* Fe3In (space group Fm-3m): PBEsol DOS within ~0.2 eV of E<sub>F</sub> 1.089 states/eV per atom, mean Fermi speed 2.525 10⁵ m/s, spin polarization around the Fermi energy -56.57 %, elastic modulus C<sub>11</sub> 142.5 GPa, elastic modulus C<sub>12</sub> 153.9 GPa, elastic modulus C<sub>44</sub> 79.21 GPa
* Ir<sub>3</sub>Ni intermetallic (space group P4/mmm): HSE06 DOS within ~0.2 eV of E<sub>F</sub> 0.578 states/eV per atom, mean Fermi speed 7.447 10⁵ m/s
* niobium titanium nitride Nb<sub>2</sub>TiN<sub>3</sub> (space group Immm), +3% (100) biaxial strain: PBEsol DOS within ~0.2 eV of E<sub>F</sub> 0.447 states/eV per atom, energy difference ΔE with respect to the unstrained lattice 30.75 meV per atom, average in-plane stress (σ<sub>xx</sub> + σ<sub>yy</sub>)/2 (tensile > 0) 15.85 GPa
* IrSb (space group Fm-3m): r2SCAN DOS within ~0.2 eV of E<sub>F</sub> 0.524 states/eV per atom, mean Fermi speed 7.750 10⁵ m/s, energy difference ΔE with respect to the P63/mmc phase 404.1 meV per atom
* MgNiGa intermetallic (space group I4mm): r2SCAN DOS within ~0.2 eV of E<sub>F</sub> 0.360 states/eV per atom, mean Fermi speed 6.137 10⁵ m/s, modulus of rigidity (Hill average) 48.63 GPa, Young's modulus (Voigt–Reuss–Hill average) 123.6 GPa, elastic modulus C<sub>11</sub> 134.5 GPa, elastic modulus C<sub>12</sub> 92.11 GPa
* HfPdAg intermetallic (space group I4mm), [110] axis strained uniaxially by +1%: HSE06 DOS within ~0.2 eV of E<sub>F</sub> 0.258 states/eV per atom, mean Fermi speed 7.294 10⁵ m/s
* Sn4N2TeSe (space group P-6m2): SCAN (remark: doubtful) DOS within ~0.2 eV of E<sub>F</sub> 0.380 states/eV per atom
* Ga<sub>3</sub>PBiSb (space group P3m1): r2SCAN DOS within ~0.2 eV of E<sub>F</sub> 0.080 states/eV per atom
* indium monotelluride (space group Pm-3m), 1.5 GPa: LDA DOS within ~0.2 eV of E<sub>F</sub> 0.636 states/eV per atom, mean Fermi speed 8.119 10⁵ m/s
* ThBi intermetallic (space group R-3m), [0001] axis strained uniaxially by -1%: PBEsol DOS within ~0.2 eV of E<sub>F</sub> 1.105 states/eV per atom, mean Fermi speed 5.224 10⁵ m/s, uniaxial normal stress (compression negative) -0.712 GPa
* Y2Ni4InSi3 (space group P-4m2): PBEsol DOS within ~0.2 eV of E<sub>F</sub> 0.579 states/eV per atom
* manganese scandium antimonide MnScSb<sub>2</sub> (space group P-3m1): TASK DOS within ~0.2 eV of E<sub>F</sub> 0.379 states/eV per atom, mean Fermi speed 5.875 10⁵ m/s, spin polarization around the Fermi energy 79.89 %, largest local spin magnetic moment μ<sub>spin</sub> 4.187 Bohr magnetons
* Pt<sub>2</sub>In intermetallic (space group P6<sub>3</sub>/mmc), +2% (0001) biaxial strain: HSE06 DOS within ~0.2 eV of E<sub>F</sub> 0.256 states/eV per atom, energy difference ΔE with respect to the unstrained lattice 16.78 meV per atom, average in-plane stress (σ<sub>xx</sub> + σ<sub>yy</sub>)/2 (tensile > 0) 7.613 GPa
* Ti<sub>5</sub>Ta<sub>4</sub>Ir intermetallic (space group P4/mmm): PBEsol DOS within ~0.2 eV of E<sub>F</sub> 1.525 states/eV per atom
* trimanganese silicide (space group Pm-3n): LDA DOS within ~0.2 eV of E<sub>F</sub> 1.485 states/eV per atom, spin polarization around the Fermi energy 27.78 %, largest local spin magnetic moment μ<sub>spin</sub> 0.423 Bohr magnetons; vs experiment: Mn3Si (Fm-3m): ordered moment = 0.19 μB (single crystal, for Mn, single-crystal neutron diffraction)
* Hf<sub>3</sub>Fe intermetallic (space group Cmcm): PBEsol DOS within ~0.2 eV of E<sub>F</sub> 1.088 states/eV per atom
* In<sub>4</sub>Cd<sub>3</sub> intermetallic (space group R-3m): r2SCAN DOS within ~0.2 eV of E<sub>F</sub> 0.424 states/eV per atom
* potassium zirconium tantalum oxide K<sub>2</sub>ZrTaO<sub>6</sub> (space group Fm-3m), +2.25% (001) biaxial strain, out-of-plane dimension fixed: HSE06 DOS within ~0.2 eV of E<sub>F</sub> 0.469 states/eV per atom, energy difference ΔE with respect to the unstrained lattice 17.64 meV per atom, average in-plane stress (σ<sub>xx</sub> + σ<sub>yy</sub>)/2 (tensile > 0) 8.629 GPa
* SrAg<sub>4</sub>Zn intermetallic (space group P-6m2), +1% (0001) biaxial strain: rMS-RPBEl (remark: doubtful) DOS within ~0.2 eV of E<sub>F</sub> 0.440 states/eV per atom
* WNi<sub>2</sub> intermetallic (space group I4/mmm), at the lattice parameters of NbNi<sub>2</sub>: r2SCAN DOS within ~0.2 eV of E<sub>F</sub> 0.594 states/eV per atom, mean Fermi speed 1.701 10⁵ m/s, elastic modulus C<sub>11</sub> 216.9 GPa, elastic modulus C<sub>12</sub> 226.8 GPa, elastic modulus C<sub>13</sub> 138.3 GPa, elastic modulus C<sub>33</sub> 401.4 GPa
* niobium chromium aluminum carbide NbCr<sub>3</sub>Al<sub>2</sub>C<sub>2</sub> (space group P3m1), -3% (0001) biaxial strain: rMS-RPBEl (remark: doubtful: the average over energy may be far from the value at the Fermi level itself, and can even change the other way) DOS within ~0.2 eV of E<sub>F</sub> 0.615 states/eV per atom
* Sc<sub>5</sub>Pt<sub>4</sub>Sn intermetallic (space group P4/mmm), [100] axis strained uniaxially by +0.8%: PBEsol DOS within ~0.2 eV of E<sub>F</sub> 0.646 states/eV per atom
* Sc<sub>5</sub>Cu<sub>4</sub>Al intermetallic (space group P4/mmm), [100] axis strained uniaxially by +3%: SG4 DOS within ~0.2 eV of E<sub>F</sub> 0.716 states/eV per atom, energy difference ΔE with respect to the unstrained lattice 3.610 meV per atom, uniaxial normal stress (compression negative) 2.214 GPa
* strontium rhodium oxide SrRh<sub>2</sub>O<sub>6</sub> (space group P-31m): r²SCAN-L DOS within ~0.2 eV of E<sub>F</sub> 0.737 states/eV per atom, spin polarization around the Fermi energy 21.66 %, largest local spin magnetic moment μ<sub>spin</sub> 0.573 Bohr magnetons
* Zr<sub>2</sub>Ir<sub>2</sub>GaAl intermetallic (space group P-6m2): PBEsol (remark: doubtful: it relaxed to a cell whose proportions differ from the given one's by over 8%) DOS within ~0.2 eV of E<sub>F</sub> 0.628 states/eV per atom
* hafnium niobium antimonide Hf<sub>2</sub>NbSb (space group P4/mmm): rSCAN DOS within ~0.2 eV of E<sub>F</sub> 0.579 states/eV per atom, mean Fermi speed 4.523 10⁵ m/s
* CoPd<sub>2</sub> intermetallic (space group I4/mmm): mBEEF DOS within ~0.2 eV of E<sub>F</sub> 0.654 states/eV per atom, mean Fermi speed 5.000 10⁵ m/s, spin polarization around the Fermi energy -49.64 %, largest local spin magnetic moment μ<sub>spin</sub> 2.194 Bohr magnetons
* lutetium scandium silicide LuScSi<sub>2</sub> (space group Amm2): r2SCAN DOS within ~0.2 eV of E<sub>F</sub> 0.456 states/eV per atom, mean Fermi speed 4.965 10⁵ m/s, modulus of rigidity (Hill average) 73.68 GPa, Young's modulus (Voigt–Reuss–Hill average) 178.7 GPa, ν (Hill average) 0.213, longitudinal sound velocity v<sub>l</sub> (polycrystalline) 5.783 km s⁻¹
* ruthenium germanide RuGe (space group Pnma): PBEsol DOS within ~0.2 eV of E<sub>F</sub> 0.787 states/eV per atom, modulus of rigidity (Hill average) 83.26 GPa, Young's modulus (Voigt–Reuss–Hill average) 220.6 GPa, energy difference ΔE with respect to the P213 phase 67.81 meV per atom, ν (Hill average) 0.325, longitudinal sound velocity v<sub>l</sub> (polycrystalline) 5.674 km s⁻¹
* GeIrF6 (space group R-3): LDA DOS within ~0.2 eV of E<sub>F</sub> 0.367 states/eV per atom
* V<sub>5</sub>CrFe<sub>4</sub> intermetallic (space group P4/mmm): rVV10 DOS within ~0.2 eV of E<sub>F</sub> 1.117 states/eV per atom, spin polarization around the Fermi energy 57.24 %, modulus of rigidity (Hill average) 75.79 GPa, Young's modulus (Voigt–Reuss–Hill average) 203.5 GPa, elastic modulus C<sub>11</sub> 319.9 GPa, elastic modulus C<sub>12</sub> 158.6 GPa
* In2AlBSb4 (space group Amm2): TPSS DOS within ~0.2 eV of E<sub>F</sub> 0.065 states/eV per atom